Calculated properties

| Compound | Symmetry | Case | observed | Method | Remark | Result |
|---|---|---|---|---|---|---|
| Ca2MgF6 | No. 162 | -3% uniaxial strain along [0001] | - | PBEsol | - | min. optical phonon freq. at Γ (imag. as negative) -74.81 cm-1; ε∞ (isotropic average) 2.198; n∞ (orientational average) 1.483; birefringence Δn (ne − no) -0.049 |
| hexagonal yttrium(III) oxide | No. 164 | - | Y2O3 (Ia-3): highest zone-centre phonon 592 cm⁻¹ (powder, Raman) | SevenNet-0 (machine-learned potential) | without LO-TO splitting | ω_max(Γ) 474 cm-1 |
| cobalt disilicide (CoSi2) | No. 140 | at 3 GPa | - | PET-OMAD-S (machine-learned potential) | - | min. optical phonon freq. at Γ (imag. as negative) 178.8 cm-1 |
| NaK2P | Fm-3m | - | - | HSE06 | - | calculated bandgap 0.80 eV |
| niobium diboride (NbB2) | No. 166 | - | - | PBEsol+DMFT | - | largest persistent d-electron local moment in the paramagnet 0.113 Bohr magnetons; max. d-shell μ_inst 1.685 Bohr magnetons; quasiparticle mass renormalization 1.079 |
| Bi4CaSrO8 | No. 8 | - | - | r2SCAN+D3(BJ) | - | average electron effective mass 0.46 m_0 |
| magnesium orthovanadate (Mg3V2O8) | No. 64 | +0.5% biaxial strain in the (001) plane | - | PBEsol | without LO-TO splitting | ω_max(Γ) 907 cm-1 |
| CuPt-ordered Ga0.5Al0.5As | No. 160 | at 1.5 GPa | - | PBEsol | - | calculated lowest direct band-gap energy E_dir 0.929 eV |
| WAl | P4/nmm | - | - | AM05 | - | mean atomic volume 15.1 Å³/atom |
| aluminium monotelluride (AlTe) | No. 166 | - | - | rVV10 | - | min. optical phonon freq. at Γ (imag. as negative) 49.36 cm-1; average lattice thermal conductivity at 300 K 10.01 W m⁻¹ K⁻¹; κ_lat ⊥ c at 300 K 14.17 W m⁻¹ K⁻¹; lattice contribution to the c-axis thermal conductivity at 300 K 1.701 W m⁻¹ K⁻¹; isotopically pure lattice thermal conductivity κ_pure at 300 K, averaged over x, y and z 10.81 W m⁻¹ K⁻¹ |
| Pt5Cr | No. 123 | - | - | HSE06 | - | electronic density of states near the Fermi level (within about 0.4 eV) 0.627 states/eV per atom; electron spin polarization in an energy window around EF 43.66 %; largest on-site spin moment 3.292 Bohr magnetons |
| Al3VZr2 | No. 166 | -1.2% uniaxial strain along [0001] | - | PBEsol+DMFT | - | largest persistent d-electron local moment in the paramagnet 0.916 Bohr magnetons; max. d-shell μ_inst 2.140 Bohr magnetons; quasiparticle mass renormalization 1.429 |
| Co3Fe2Ge | No. 164 | -3% uniaxial strain along [0001], other dimensions held | - | WC | - | magnetic moment 1.62 μB/atom |
| RbKCd2P2 | P-3m1 | - | - | PET-OMAD-S (machine-learned potential) | - | C44 13.76 GPa; Poisson's ratio νH in the Hill approximation 0.229; aggregate compressional wave velocity VP 3.790 km/s; polycrystalline shear wave velocity 2.246 km/s; Debye temperature from elastic constants 242.8 K |
| Ga3AlN3P | No. 8 | - | - | HSE06 | - | mixing enthalpy with respect to Cm Ga4N3P and Cm Al4N3P -3.437 meV per atom |
| RhAuO2 | No. 194 | - | - | LDA+U | - | hole effective mass (harmonic mean over directions) 3.407 m_0 |
| RhPtB2 | No. 22 | - | - | AM05 | - | electronic density of states near the Fermi level (within about 0.4 eV) 0.480 states/eV per atom |
| CuYLa2O6 | No. 10 | - | - | HSE06 | - | calculated bandgap 2.23 eV |
| Ag2MgGeS4 | No. 82 | - | - | LAK | doubtful: it includes the strain energy of another functional's geometry | formation enthalpy -0.74 eV/atom |
| IrCoTa10 | No. 12 | - | - | r2SCAN | - | mean atomic volume 17.0 Å³/atom |
| B-tantalum(V) oxide | - | - | Ta2O5 (Amm2): band gap 4.0 eV (powder, diffuse reflectance) | AM05 | - | calculated lowest direct band-gap energy E_dir 3.322 eV |
| Al3Co4Ge | No. 123 | - | - | HSE06 | - | magnetic moment 0.32 μB/atom |
| Sc4GaC2Sb | P-6m2 | - | - | PBEsol | - | C44 56.78 GPa; Poisson's ratio νH in the Hill approximation 0.241; aggregate compressional wave velocity VP 6.187 km/s; polycrystalline shear wave velocity 3.613 km/s; Debye temperature from elastic constants 462.8 K |
| PdPt5Fe2 | I4/mmm | - | - | PET-OMat-S (machine-learned potential) | not the ground state; without LO-TO splitting | ω_max(Γ) 219 cm-1 |